Calculated properties

| Formula | Symmetry | Case | Method | Remark | Result | experimental value |
|---|---|---|---|---|---|---|
| Sc2GaIn3N6 | Cm | -3% biaxial strain in the (100) plane, other dimensions held | DFT (PBEsol) | - | mean distance to the nearest neighbour 2.184 Å; shortest distance from In to its first shell of neighbours 2.193 Å; longest distance from In to its first shell of neighbours 2.408 Å | - |
| Ga2NI | P3m1 | - | DFT (r2SCAN) | - | density of states within about 0.4 eV of the Fermi level 0.286 states/eV per atom | - |
| Sc2GaAl3N6 | C2/m | - | DFT (PBE) | - | density 4.561 g/cm³; mean distance to the nearest neighbour 2.101 Å; lattice constant a 9.503 Å; lattice constant b 4.329 Å; lattice constant c 6.033 Å; β of the conventional cell 107.7 ° | - |
| cubic mercury(II) fluoride | - | - | PBE+D3(BJ) | doubtful | mean electronic relative permittivity 3.920 | - |
| Ga6AlAs7 | R3m | -3% strain applied along the [1-100] axis | PET-OMAD-S (machine-learned potential) | - | energy relative to the unstrained cell 6.322 meV/atom; uniaxial stress, positive in tension -2.942 GPa | - |
| Ba3ZrTi2O9 | Amm2 | biaxial ε∥ = +1%, (001) plane | DFT (r2SCAN) | - | volume 13.7 Å³ per atom | - |
| Mg7La | P4/mmm | -1% biaxial strain in the (001) plane | PBE+D4 | - | density of states at the Fermi level 0.470 states/eV per atom; mean in-plane stress, positive in tension -0.674 GPa | - |
| ordered Ge0.25Si0.75 | P3m1 | biaxial ε∥ = -1.5%, (0001) plane | Tersoff (force field) | without LO-TO splitting | highest zone-center phonon frequency 536 cm⁻¹ | Ge0.25Si0.75 (diamond-type random alloy, Fd-3m): highest zone-centre phonon 502 cm⁻¹ (film, 300 K, Raman scattering) |
| o-lithium manganese(III) oxide | - | +1.5% biaxial (010) strain at constant perpendicular cell length | LAK | - | calculated band gap 1.54 eV | - |
| FeSn2 | Fmmm | - | DFT (PBEsol) | - | density of states within about 0.4 eV of the Fermi level 0.570 states/eV per atom; largest spin moment on one atom 1.812 μB | FeSn2 (I4/mcm): ordered moment 1.7 μB (for Fe, 5 K, magnetic structure in MAGNDATA) |
| ordered SnTe0.5SSe0.5 | - | 2D slab | MS2 | doubtful | work function 5.28 eV | - |
| MgSiO3 (magnesium metasilicate) | C2/m | +3% biaxial (100) strain at constant perpendicular cell length | DFT-LDA | - | mean in-plane stress, positive in tension 11.99 GPa | - |
| SnSi5 | P3m1 | biaxial ε∥ = +2.4%, (0001) plane | PET-OMAD-S (machine-learned potential) | - | energy relative to the unstrained cell 12.13 meV/atom; mean in-plane stress, positive in tension 3.504 GPa | - |
| TiMoCo | Ima2 | +2.4% biaxial strain in the (100) plane, other dimensions held | r²SCAN+rVV10 | - | density of states within about 0.2 eV of the Fermi level 1.056 states/eV per atom; energy relative to the unstrained cell 23.99 meV/atom; mean in-plane stress, positive in tension 10.96 GPa | - |
| AuAgZn6 | R-3m | at 2.5 GPa | DFT (PBE) | - | change in volume -2.636 % | - |
| YScO3 (yttrium scandate) | R32 | - | DFT (PBEsol) | - | formation energy -3.61 eV per atom | - |
| Cd2ZnSSe2 | Cm | - | DFT (PBEsol) | - | calculated smallest direct gap 0.653 eV | - |
| InCuGa2O4 | P-6m2 | - | MACE-MPA-0 (machine-learned potential) | - | bulk modulus 126 GPa | - |
| ordered Ge0.5Si2.5N4 | R-3m | biaxial ε∥ = +0.75%, (0001) plane | DFT (PBEsol) | - | strain normal to the (0001) plane -0.191 % | - |
| VAs | Pnma | on the lattice of FeAs | DFT-LDA | - | density of states within about 0.2 eV of the Fermi level 0.444 states/eV per atom | - |
| InGaAlP3 | Cm | at 1 GPa | DFT (PBE) | - | lattice constant a 13.19 Å; lattice constant b 3.973 Å; lattice constant c 5.633 Å; density 3.788 g/cm³; mean distance to the nearest neighbour 2.399 Å; shortest distance from Ga to its first shell of neighbours 2.373 Å | - |
| AlTaO4 (aluminium tantalate) | I-4m2 | - | MACE-MPA-0+D3(BJ) (machine-learned potential) | - | formation energy -3.07 eV per atom | - |
| ordered GaP0.875As0.125 | Cm | - | DFT (PBEsol) | - | formation energy -0.26 eV per atom | - |
| InBiGaAlSb4 | Aem2 | - | DFT (PBEsol) | - | density of states within about 0.4 eV of the Fermi level 0.265 states/eV per atom; energy relative to the I-4 order -0.505 meV/atom | - |